Compound	Symmetry	Case	Functional	Remark	Result	expt.
trigonal In$_4$Ga$_4$S$_3$Se$_5$	P3m1, No. 156	-	r2SCAN+D3(BJ)	-	calculated band gap 1.02 eV	-
TiNbN2	P2/m	-0.8% biaxial strain in the (001) plane	GGA-PBEsol	-	calculated band gap 0.00 eV	-
MnPt	P4/mmm	-	GGA-PBE	-	volume 14.6 Å³ per atom	volume 14.66 Å³/atom (diffraction)
4H-silicon carbide	-	-1.2% (0001) biaxial strain	GFN1-xTB (tight binding)	-	energy relative to the unstrained cell 5.121 meV/atom; mean in-plane stress, positive in tension -6.147 GPa	-
tetragonal PbVO$_2$S	P4/mmm, No. 123	pressure: 3 GPa	GGA-PBE	-	change in volume -2.570 %	-
MoTe$_2$ (molybdenum ditelluride)	-	two-dimensional crystal	revPBE	-	mean in-plane Young's modulus of the sheet 76.97 N/m	-
cubic Cs$_2$TlGaF$_6$	Fm$\bar{3}$m, No. 225	-	PET-OMAD-S (machine-learned potential)	-	volume 19.0 Å³ per atom	-
InTe (indium monotelluride)	-	two-dimensional crystal, in the InSe lattice	GGA-PBEsol	-	electron affinity 3.52 eV	-
orthorhombic ordered Hf$_{0.25}$Ti$_{0.75}$Si$_2$	Amm2, No. 38	shear strain of +2.25% between the [100] and [010] directions	GGA-PBEsol	-	density of states within about 0.4 eV of the Fermi level 0.283 states/eV per atom; energy relative to the unstrained cell 3.351 meV/atom; shear stress 3.273 GPa	-
tetragonal ScAlAs$_2$	P4/mmm, No. 123	-	GGA-PBEsol	-	volume 19.3 Å³ per atom	-
hexagonal CrNbN$_2$	P$\bar{6}$m2, No. 187	non-spin-polarized	r2SCAN+rVV10	-	density of states within about 0.4 eV of the Fermi level 0.641 states/eV per atom; energy relative to the ferromagnetic start 86.23 meV per Cr atom	-
trigonal Hf$_2$TiSe$_6$	P$\bar{3}$m1, No. 164	+1.6% (11$\bar{2}$0) biaxial strain	GGA-PBEsol	doubtful	density of states within about 0.2 eV of the Fermi level 0.142 states/eV per atom	-